Computed values

Crystal & Symmetry & Theory & Shear elastic modulus [GPa] & Modulus of elasticity [GPa] & measured \\
\hline
Sn$_3$Sb$_2$SeI$_4$ & R3m, No. 160 & r2SCAN+rVV10 & 11 & 28 & - \\
Pt$_2$CuO$_3$ & Cccm, No. 66 & r2SCAN & 50 & 138 & - \\
VZn$_4$Mg$_{11}$S$_{16}$ & I4/mmm, No. 139 & r2SCAN & 56 & 138 & - \\
CuHf$_2$C & P6$_3$/mmc, No. 194 & r2SCAN & 48 & 131 & - \\
In$_4$CdHgSe$_8$ & F-43m, No. 216 & r2SCAN+rVV10 & 18 & 49 & - \\
silver (Ag) & - & r2SCAN+rVV10 & 32 & 89 & shear modulus 28 GPa (fcc), Young's modulus 78 GPa (approximate) \\
Ra3Pb6Te2Se7 & P-31m & r2SCAN+rVV10 & 24 & 61 & - \\
geikielite (magnesium titanate) & - & r2SCAN & 95 & 242 & - \\
Nb$_3$Lu$_6$C$_8$ & P-31m, No. 162 & r2SCAN & 129 & 309 & - \\
AlTa$_2$Ti$_2$C$_3$ & R-3m, No. 166 & r2SCAN & 165 & 398 & - \\
Tc$_2$Sc & Fd-3m, No. 227 & r2SCAN & 32.5 & 92.6 & - \\
BaY2Zr6N9 & C2/m & r2SCAN & 137 & 336 & - \\
Zr3N4 & P21/m & PBEsol & 110 & 284 & Zr3N4 (Pnma): Young's modulus 171.5 GPa (film, mean of five paired hardness and modulus readings) \\
CdCu$_2$O$_4$ & P2/c, No. 13 & r2SCAN & 26 & 71 & - \\
Bi$_2$SrO$_6$ & P-31m, No. 162 & r2SCAN & 38 & 98 & - \\
Ti2MoTe2S4 & P21/m & r2SCAN+rVV10 & 26 & 65 & - \\
yttrium(III) selenide (Y$_2$Se$_3$) & Pnma, No. 62 & r2SCAN+rVV10 & 39 & 100 & - \\
WTa$_2$O$_8$ & Cmcm, No. 63 & r2SCAN+rVV10 & 65 & 172 & - \\
mercury telluride (HgTe) & F-43m, No. 216 & LDA & 15 & 41 & shear modulus 14.6 GPa (290 K, Hill average from single-crystal stiffnesses), Young's modulus 39.4 GPa (290 K, Hill average from single-crystal stiffnesses) \\
Y$_2$CaBaF$_{10}$ & I4/mmm, No. 139 & r2SCAN+rVV10 & 37 & 98 & - \\
NiLa$_2$Si & Pmmn, No. 59 & r2SCAN & 26 & 68 & - \\
AlNi$_7$Zn$_7$LiO$_{16}$ & R3m, No. 160 & r2SCAN+U & 84 & 221 & - \\
Sc$_9$B$_6$N$_4$H$_4$ & P3m1, No. 156 & r2SCAN & 141 & 325 & - \\
cobalt orthovanadate (Co$_3$V$_2$O$_8$) & Cmce, No. 64 & r2SCAN+U & 60 & 156 & - \\
Ti16Cu11P16S8 & P-3m1 & r2SCAN & 45 & 120 & - \\
Al$_{13}$O$_9$ & Pmc2$_1$, No. 26 & r2SCAN+rVV10 & 37 & 95 & - \\
OsNbTi$_4$ & C2/m, No. 12 & r2SCAN & 64 & 170 & - \\
TaW2Pd & P42/mmc & r2SCAN & 92 & 246 & - \\
Ir$_7$Yb$_4$As$_6$ & Im-3m, No. 229 & r2SCAN & 70 & 183 & - \\
GaNiF$_7$ & P-1, No. 2 & r2SCAN+rVV10 & 31 & 75 & - \\
BeCdSn$_{2}$P$_{4}$ & I$\bar{4}$ & r2SCAN & 41 & 104 & - \\
Ga$_2$Ba$_3$O$_6$ & I4/mmm, No. 139 & r2SCAN & 49 & 128 & - \\